indium aluminum antimonide (InAl3Sb4) (R3m), keeping the InGa3Sb4 lattice; LDA; average distance from each atom to its closest neighbor: 2.642 Å; mean bond length between the Al site and its 4 nearest neighbours: 2.643 Å
Ge2SbGaTe5 (P3m1), (0001) plane strained biaxially by +0.8%; PBE; electronic density of states near the Fermi level (within about 0.2 eV): 0.258 states/eV per atom
tin cobalt tantalum oxide (Sn2CoTaO6) (Fm-3m); PBEsol; ΔEf: -1.67 eV per atom
MgZnO2 (Pmc21), -1% uniaxial strain along [100]; PBEsol; volume: 11.8 Å^3/atom
Th2SbN2 (I4/mmm), (001) plane strained biaxially by -3%; PBEsol (remark: without LO-TO splitting); ω_max(Γ): 598 cm^-1
intermetallic Cr2CoGa (Fm-3m), P = 4.5 GPa; PBE; computed bandgap energy: 0.00 eV
tantalum disulfide, 2D sheet, in-plane εxx = εyy = +1%; PBEsol+SOC; computed bandgap energy: 0.00 eV
lead cadmium sulfide (PbCdS2) (I4/mcm), P = 1.5 GPa; r2SCAN; lattice constant a: 7.215 Å; lattice constant c: 6.824 Å; ρ: 7.175 g/cm³; average distance from each atom to its closest neighbor: 2.714 Å; minimum first-shell distance around S: 2.576 Å; largest S–ligand distance in the first coordination shell: 2.576 Å
palladium cobalt nickel silicide (Pd3Co2NiSi3) (Pm), keeping the Pd3Pt2NiSi3 lattice; PBEsol; electronic density of states near the Fermi level (within about 0.2 eV): 0.674 states/eV per atom; degree of spin polarisation around EF: -38.33 %; highest spin magnetic moment among all atomic sites: 0.933 Bohr magnetons
intermetallic Mn3Ag2Cu5 (P4/mmm), +1.6% (001) biaxial strain, out-of-plane dimension fixed; LDA; electronic density of states near the Fermi level (within about 0.2 eV): 0.656 states/eV per atom; degree of spin polarisation around EF: -57.23 %; highest spin magnetic moment among all atomic sites: 3.251 Bohr magnetons
tungsten molybdenum selenide (WMoSe4) (Pmmn), under uniaxial strain of -0.5% in the [010] direction; LDA; computed smallest direct gap: 1.028 eV [measured: unstrained WMoSe4 (alloy, P63/mmc): smallest direct gap 1.56 eV (optical absorption at room temperature)]
In2GaAlAs4 (P3m1); PET-MAD-S 1.6 (machine-learned potential); ΔEf: -0.42 eV per atom
barium metasilicate (Amm2); GW (G₀W₀@PBEsol); computed bandgap energy: 5.28 eV
AlB7P8 (Pmm2); r2SCAN+D3(BJ); ρ: 2.126 g/cm³; average distance from each atom to its closest neighbor: 1.880 Å; lattice constant a: 3.271 Å; cell length b: 14.54 Å; lattice constant c: 5.753 Å; mean radius of the first coordination shell around the phosphorus site: 1.884 Å
intermetallic NaYBi6 (P4/mmm), P = 1.5 GPa; RPBE; electronic density of states near the Fermi level (within about 0.2 eV): 0.468 states/eV per atom
Sn2Ge2SSe3 (R-3m), (0001) plane strained biaxially by +2.4%; PET-MAD-S 1.6 (machine-learned potential); volume: 24.7 Å^3/atom